First-principles data

crystal & space group & case & functional & remark & result & experiment \\
\hline
rubidium auride (RbAu) & No. 221 & - & RPBE & - & calculated minimum direct energy gap 2.172 eV & - \\
ordered Mg0.25Cd0.75S0.25Se0.75 & No. 160 & +5.4% shear deformation between [1-100] and [11-20] & MACE-MPA-0 (machine-learned potential) & - & E_strained − E_unstrained 4.403 meV/atom; σ_shear 0.921 GPa & - \\
YTe & P-6m2 & +2.25% biaxial strain in the (0001) plane, other dimensions held & DFT-PBE & - & average nearest-neighbor distance ⟨dNN⟩ 3.153 Å; shortest bond length from Y to its first coordination sphere 3.153 Å; maximum first-shell bond length around yttrium 3.153 Å & - \\
SiZr2NbO8 & No. 115 & - & DFT-PBEsol & - & DOS within ~0.4 eV of EF 0.217 states/eV per atom & - \\
ordered CuS0.5Se0.5 & No. 187 & at 3 GPa & WC & - & volume 17.8 A^3/atom & - \\
B3AlN2As2 & No. 156 & in the unit cell of B3AlN2P2 & DFT-r2SCAN & - & average nearest-neighbor distance ⟨dNN⟩ 1.721 Å; average distance from the As site to its first coordination shell 1.951 Å & - \\
ordered MoS0.5Se0.5Te & No. 187 & P-6m2 ordered phase, 14% dissimilar pairs & rev-vdW-DF2 & - & ΔE relative to the P3m1 configuration 0.758 meV/atom & - \\
HfSi2GeO8 & No. 2 & - & mBJ & - & CBM effective mass 0.49 m0 & - \\
MgZn2O3 & No. 44 & biaxial ε∥ = +1.6%, (001) plane & HSE06@PBE & - & calculated energy band gap 3.26 eV & MgZn2O3 (alloy, P63mc): band gap 3.99 eV (film, optical transmission) \\
Na2Mn3InO8 & No. 166 & - & PBE+U & - & volume 12.3 A^3/atom & - \\
Cd2HgF6 & No. 15 & - & GLLB-SC & doubtful & orientationally averaged effective hole mass (harmonic average) 4.789 m0 & - \\
HgCd2SeTe2 & No. 119 & - & Stillinger-Weber (force field) & - & Hill-averaged shear modulus GH 20.48 GPa; aggregate Young's modulus Y (VRH) 53.47 GPa; elastic modulus C11 74.79 GPa; elastic modulus C12 26.83 GPa; elastic modulus C13 35.34 GPa; elastic modulus C33 67.71 GPa & - \\